Computed values

According to DD-r2SCANH, Bi2Ge3O9 (#176) has a theoretical width of the largest electronic gap close to EF of 5.624 eV and a theoretical ε(lowest unoccupied) − ε(highest occupied) of 5.624 eV.
According to HSE, substitutional Ge on the W site in scheelite-type BaO4W (12.5% Ge doping) has a theoretical width of the largest electronic gap close to EF of 4.306 eV, a theoretical ε(lowest unoccupied) − ε(highest occupied) of 0.000 eV, a total magnetic moment per cell of 2 μB and a largest local magnetic moment (spin contribution) of 0.435 μB.
According to r2SCAN0, substitutional Pb on the vanadium site in fergusonite-type O4VY (1/4 substitution) has a theoretical width of the largest electronic gap close to EF of 3.829 eV, a theoretical ε(lowest unoccupied) − ε(highest occupied) of 0.000 eV, a total magnetic moment per cell of 1 μB and a largest local magnetic moment (spin contribution) of 0.212 μB. Experimentally, undoped O4VY (I41/amd) has a band gap of 3.7 eV (host lattice of activated phosphor).
At the HSE level, substitutional Ti on the Sc site (site 2 of 2) in GaN4Sc2Y (#6) (1/8 substitution) shows a theoretical width of the largest electronic gap close to EF of 2.456 eV and a theoretical ε(lowest unoccupied) − ε(highest occupied) of 0.000 eV.
At the r2SCAN+rVV10 level, a neutral F vacancy (site 1 of 6) in CuF11NaZr2 (#2) (30-atom supercell) shows a theoretical width of the largest electronic gap close to EF of 2.095 eV and a theoretical ε(lowest unoccupied) − ε(highest occupied) of 0.000 eV.
According to DD-RSH-CAM, substitutional Bi on the Si site in KS4SiY (#4) (1/4 substitution) (remark: doubtful) has a theoretical width of the largest electronic gap close to EF of 1.888 eV.
At the HSE03 level, substitutional Sn on the Mn site in MnPS3 (#12) (1/6 substitution) shows a theoretical width of the largest electronic gap close to EF of 1.893 eV, a theoretical ε(lowest unoccupied) − ε(highest occupied) of 1.893 eV, a total magnetic moment per cell of 5 μB and a largest local magnetic moment (spin contribution) of 4.476 μB. In experiments on undoped MnPS3 (C2/m), the band gap is 3.0 eV.
At the GGA-PBEsol level, a neutral In-on-Ga antisite (site 2 of 3) in InGa5P6 (Pmm2) (24-atom cell) shows a theoretical width of the largest electronic gap close to EF of 1.263 eV and a theoretical ε(lowest unoccupied) − ε(highest occupied) of 1.263 eV.
According to HSE, substitutional Te on the S site (next to 4 Bi) in Bi2CsCuS4 (#11) (1/16 substitution) (remark: doubtful: the cells may differ in a second way, such as a distortion that only some of them made, so their differences needn't come from the stated change) has a theoretical width of the largest electronic gap close to EF of 1.205 eV and a theoretical ε(lowest unoccupied) − ε(highest occupied) of 1.205 eV.
At the HSE level, AgAsNa2S4 (#82) shows a theoretical width of the largest electronic gap close to EF of 2.253 eV and a theoretical ε(lowest unoccupied) − ε(highest occupied) of 2.253 eV.
At the HSE level, substitutional Si on the Sn site in K2NiF4-type Ba2O4Sn (1/5 substitution) shows a theoretical width of the largest electronic gap close to EF of 4.303 eV and a theoretical ε(lowest unoccupied) − ε(highest occupied) of 4.303 eV.
At the MS-B86bl level, H6PtRb2 (#225) shows a theoretical width of the largest electronic gap close to EF of 4.708 eV and a theoretical ε(lowest unoccupied) − ε(highest occupied) of 4.708 eV.